First-principles data

AgSrTeF in P4/nmm by hybrid DFT (HSE06) → calculated band gap 2.2 eV
K3AgCl6 in P21/c by HSEsol → calculated band gap 1.5 eV
CeHgV2O8 in I-4m2 by hybrid DFT (HSE06) → calculated band gap 3.2 eV
KCrTe in P4/nmm by hybrid DFT (HSE06) → calculated band gap 1.0 eV
LiRh in Pm-3m by DFT (r2SCAN) → calculated band gap 0.0 eV; vs observed: LiRh (P-6m2): band gap 0 eV (a metal, no gap)
BaSbO2Cl in Cmcm by hybrid DFT (HSE06) → calculated band gap 4.0 eV
Rb2OsF6 in P-3m1 by hybrid DFT (HSE06) → calculated band gap 2.3 eV
La3Sb2As in P-3m1 by DFT (r2SCAN) → calculated band gap 0.0 eV